Compound; Symmetry; System; Method; Remark; Result; experiment
Bi4Ge3O12; I-43d; -; HSE06+D3; -; cell length a 10.443 Å; a = 10.52 Å
rocksalt CNb; -; -; vdW-DF-cx; -; magnetic moment 0.00 μB per atom; -
CdCl2-type I₂Ni; -; -; B3LYP; "it relaxed far from the starting structure; of the electrons alone, at long wavelengths"; "index of refraction 1.93; n_max − n_min 0.658"; -
corundum-type Mg₄O₉Ta₂; -; -; PBEsol, harmonic, on the crystal relaxed again in that; without LO-TO splitting; top zone-centre optical mode 801 1/cm; highest zone-centre phonon = 823 cm⁻¹ (powder, 84 K, Raman scattering)
wolframite-type MnMoO₄; -; -; HSE06+D3; D3 may have made this false; computed E_g 2.66 eV; -
theta-CFe₃; -; -; vdW-DF2; -; formation energy 0.20 eV atom⁻¹; formation enthalpy = 5.98 kcal/mol (orthorhombic, 298 K)
rocksalt LaTe; -; -; SCAN; -; incompressibility 58 GPa; bulk modulus = 60.6 GPa
tetragonal Ba₂Cl₂Cu₃O₄; No. 139; -; r2SCAN+D3; -; "longitudinal wave velocity v_l 4.44 km s⁻¹; shear wave velocity 2.36 km s⁻¹; Debye temperature T_D 271 K"; -
Fe7C3; Pnma; -; HSEsol; -; Fe spin magnetic moment m_s 2.84 μB; -
tetragonal Au₂Ti; No. 139; -; r2SCANh; -; Ti spin magnetic moment m_s 0.76 μB; -
celestine (O₄SSr); -; -; PBE+D3; -; high-frequency relative permittivity 2.81; -
Ba3MgTa2O9; P-3m1; on the r2SCAN structure; evGW0; -; computed E_g 5.68 eV; -
cubic B₆Yb; No. 221; -; r2SCAN-L; -; magnetic moment 0.00 μB per atom; -
rutile O₂Ru; -; -; SCAN; in its own antiferromagnetic order; magnetic moment 0.00 μB per atom; -
monoclinic CeP₂S₇Tl₂; No. 14; -; vdW-DF-cx; -; "cell length a 9.093 Å; b 6.675 Å; c lattice constant 20.340 Å; unit cell parameter beta 107.64 °"; -
cubic F₃KMn; -; -; vdW-DF-cx; -; incompressibility 65 GPa; bulk modulus = 64 GPa (cubic perovskite, 298 K, Murnaghan equation of state fit, X-ray diffraction under pressure)